First-principles data

Task: estimate the PET-OMat-S+D3(BJ) (machine-learned potential) result for ZrGeSSe3 (space group Cmc2_1, No. 36).
Answer: incompressibility 32 GPa

Q: What does PET-OMat-S (machine-learned potential) give for the Ba-Sn-Pb-Bi compound Ba4SnPbBi5 (space group Pm, No. 6)?
A: The incompressibility is 29 GPa.

Q: What does PET-MAD-S 1.6 (machine-learned potential) give for platinum telluride (Pt3Te2) (space group R32, No. 155)?
A: The incompressibility is 116 GPa.

Q: What does PET-OMAD-S (machine-learned potential) give for the Ta-Re-Mo-Ir compound Ta4Re2MoIr (space group Pmmm, No. 47)?
A: The incompressibility is 263 GPa.

Task: estimate the r²SCAN result for Al2SiS (space group I-42d, No. 122).
Answer: incompressibility 72 GPa

Task: estimate the MACE-MPA-0 (machine-learned potential) result for the Pt-Ag compound Pt7Ag5 (space group C2/m, No. 12).
Answer: incompressibility 170 GPa

Task: estimate the GGA-PBEsol result for Cu2CdSiS2Te2 (space group Fmm2, No. 42).
Answer: incompressibility 66 GPa

Q: What does GGA-PBEsol give for TaNb3Se3S3 (space group Pm, No. 6)?
A: The incompressibility is 93 GPa.

Task: estimate the PET-OMAD-S (machine-learned potential) result for the Hf-Pd-Zn compound HfPdZn4 (space group P4/mmm, No. 123).
Answer: incompressibility 117 GPa

Task: estimate the GGA-PBEsol result for Co3NiAg2Al6 (space group I4mm).
Answer: incompressibility 148 GPa

Task: estimate the GGA-PBEsol result for AgHg2AlS4 (space group I-42m).
Answer: incompressibility 66 GPa

Task: estimate the GGA-PBEsol result for Ca3SO5 (space group Imm2, No. 44).
Answer: incompressibility 76 GPa

Q: What does GGA-PBEsol give for magnesium rhodium germanide (Mg4Rh5Ge) (space group P4/mmm, No. 123)?
A: The incompressibility is 141 GPa.

Task: estimate the GGA-PBEsol result for the Ba-Sr-Pd-Ag compound BaSrPdAg (space group C2, No. 5).
Answer: incompressibility 33 GPa

Q: What does GGA-PBEsol give for HgSe (space group Cmc21)?
A: The incompressibility is 51 GPa.
In the lab, HgSe (F-43m) shows a bulk modulus of 51.66 GPa (ultrasonic elastic constants).

Q: What does PET-OMAD-S (machine-learned potential) give for lutetium scandium aluminum nitride (Lu2Sc4Al2N) (space group I4/mmm, No. 139)?
A: The incompressibility is 76 GPa.